| formula | symmetry | case | functional | remark | result | measured |
|---|---|---|---|---|---|---|
| hcp cobalt | P6₃/mmc | - | DFT-r2SCAN | - | atomic volume 10.6 Å^3/atom | volume = 11.08 Å³/atom (diffraction) |
| intermetallic Ni₃Zn₃Sn₂ | Pmm2 | - | DFT-PBE | - | atomic volume 15.1 Å^3/atom | - |
| Ge5SiN8 | Pm | - | DFT-PBEsol | - | lattice parameter a 8.008 Å; lattice constant b 3.067 Å; c-axis lattice parameter 8.023 Å; volumetric mass density 4.892 g/cm³; mean NN distance 1.815 Å; cell angle beta (conventional cell) 119.9 ° | - |
| InSnTe2 | P4/mmm | - | DFT-PBEsol | - | density of states N(E) averaged over approximately EF ± 0.2 eV 0.426 states/eV per atom; mean carrier speed at the Fermi energy 6.005 10⁵ m/s | - |
| orthorhombic palladium monogermanide | - | - | DFT-PBEsol | - | density of states N(E) averaged over approximately EF ± 0.2 eV 0.254 states/eV per atom | - |
| Ga₂AlBN₄ | Cm | - | DFT-r2SCAN | doubtful: it includes the strain energy of another functional's geometry | ΔEf -0.50 eV atom⁻¹ | - |
| FeRu | P4/mmm | -0.5% uniaxial strain along [100] | SevenNet-l3i5 (machine-learned potential) | - | atomic volume 12.2 Å^3/atom | - |
| Zr3N4 | I-43d | - | HSE06@PBE | - | calculated band gap Eg 2.73 eV | Zr3N4 (cubic Th3P4 type, I-43d): band gap = 1.6 eV (direct; spectroscopy combined with theory, soft X-ray spectroscopy) |
| niobium tungsten silicide (NbWSi₄) | C2/m | - | DFT-PBEsol | - | calculated band gap Eg 0.00 eV | - |
| SnSi₄C₃Ge₂ | R3m | pressurized to 8 GPa | DFT-PBE | - | density of states N(E) averaged over approximately EF ± 0.2 eV 0.137 states/eV per atom | - |
| Fe₃Mn₆GeSi₂ | P-3m1 | biaxial ε∥ = -1.5%, (0001) plane | DFT-PBEsol | - | out-of-plane strain normal to (0001) 0.892 % | - |
| GaAlNAs | P3m1 | biaxial ε∥ = -0.8%, (0001) plane | DFT-PBEsol | - | density of states N(E) averaged over approximately EF ± 0.2 eV 0.118 states/eV per atom; strain energy 1.321 meV atom⁻¹; average in-plane stress (tensile positive) -1.687 GPa | - |
| MgBa₂TeO₆ | Fm-3m | - | DFT-PBE | - | Hill-averaged Poisson ratio 0.241; vL (polycrystal) 5.737 km s⁻¹; vt (polycrystal) 3.353 km s⁻¹; θD from elastic constants 461.1 K | - |
| cadmium mercury sulfide (CdHgS₂) | Cm | -1% axial strain in the [100] direction | PET-MAD-S 1.6 (machine-learned potential) | - | atomic volume 25.7 Å^3/atom | - |
| tantalum gallium phosphide (TaGaP) | P-62m | - | SCAN | - | density of states N(E) averaged over approximately EF ± 0.2 eV 0.418 states/eV per atom | - |
| Sn2S3Se | Imm2 | -2.4% uniaxial strain along [100] | DFT-PBEsol | doubtful | hole conductivity effective mass (directional harmonic mean) 0.418 m0 | - |